Computed values

Zn3InAlO6 [R3m] by DFT (r2SCAN) => r2SCAN ω_min over optical modes at Γ and cell-doubling modes 32 cm-1
NaFeO2 (sodium ferrite) [No. 194] by Meep, on r²SCAN+U with the gap of HSE06 => wire-grid polarizer extinction ratio at 248 nm 16.3 dB, pass-axis transmittance of the wire grid at 248 nm 58 %
Sc4SiTe3 [No. 13] by r²SCAN+rVV10, harmonic => minimum r2SCAN phonon frequency at cell-doubling zone-boundary points (negative if imaginary) 44 cm-1, r2SCAN wavenumber of the highest optical mode at Γ excluding the non-analytical term 347 cm-1, lowest zone-centre optical mode frequency calculated with r2SCAN (negative if imaginary) 66 cm-1, r²SCAN mean phonon frequency 169 cm-1, zero-point energy (ZPE) calculated with r2SCAN 31.4 meV/atom, r2SCAN ratio of the top to the bottom of the first phonon gap (1 if gapless) 1.1
K3GaF6 [Fm-3m] by BSE on r²SCAN => linear dichroism at the F 1s absorption edge 0.00 Mb, BSE core-exciton binding energy of the first F K-edge peak 2.7 eV
HfAs2 [Pnma] by r²SCAN+rVV10 => magnetic moment 0.00 μ_B/atom
ScHfGe4 [No. 38], (001) surface plane by DFT (r2SCAN) => surface energy per unit area 1.43 J m-2
Li4TaNb3O12 [No. 146] by hybrid DFT (HSE06) => calculated band-gap energy 5.04 eV; vs experimental value: LiNb0.75Ta0.25O3 (alloy, R3c): band gap = 4.1 eV (diffuse reflectance)
Sc2TlP [No. 166] by r²SCAN+rVV10 => formation enthalpy -1.04 eV per atom
Tb7RhI12 [No. 148] by DFT (r2SCAN) => largest principal value of the r2SCAN BTE lattice thermal conductivity tensor at 300 K 0.54 W/m·K
La4P3Se [Cmmm] by linear response in r²SCAN => electron-phonon coupling constant λ 0.19
SrAs2O6 [P-31m] by PBEsol, with the gap widened to HSE06's => ion-clamped dielectric constant (E_g increased to the HSE06 value) 3.1, static permittivity ε_s (HSE06-corrected band gap) 9.8
SrCrO(BO3) [No. 62] by r²SCAN+U (remark: the magnetic order is undecided) => largest site-resolved magnetic moment 2.37 μ_B, volume magnetization μ_0M 0.00 T, energy advantage of parallel spin alignment over the best alternative arrangement 0.0 meV per magnetic atom
GeO2 (germanium(IV) oxide) [No. 43] by DFT (r2SCAN) => cell volume per atom 17.1 Å^3/atom; vs experimental value: GeO2 (P42/mnm): volume = 9.20 Å³/atom (diffraction)
RbSm2CuS4 [No. 63] by hybrid DFT (HSE06) => formation enthalpy -1.85 eV per atom
YTaGe [No. 129] by r²SCAN+rVV10 => crystallographic density D_x 9.07 g cm⁻³, E_compound − E_competing phases 5 meV/atom, cohesion energy 6.29 eV per atom, density of states at the Fermi level 0.30 per eV per atom
Zn2SnSiP4 [No. 82], temperature: 300 by hybrid DFT (HSE06) => lattice thermal conductivity (LTC) along the highest-LTC direction, HSE06-BTE, 300 K 28.24 W/m·K, orientation-averaged phonon thermal conductivity at 300 K excluding phonon-isotope scattering (BTE with the HSE06 hybrid functional) 28.76 W/m·K, 4-phonon scattering normalised by total scattering for heat-transporting modes at 300 K (phonon Boltzmann equation, HSE06 hybrid DFT) 7.8 %, thermal-conductivity-weighted median phonon mean free path at 300 K from HSE06 BTE calculations 519.1 nm, a-axis lattice thermal conductivity at 300 K (BTE, HSE06) 28.24 W/m·K, HSE06 phonon thermal conductivity in the b direction at 300 K from Boltzmann transport theory 28.24 W/m·K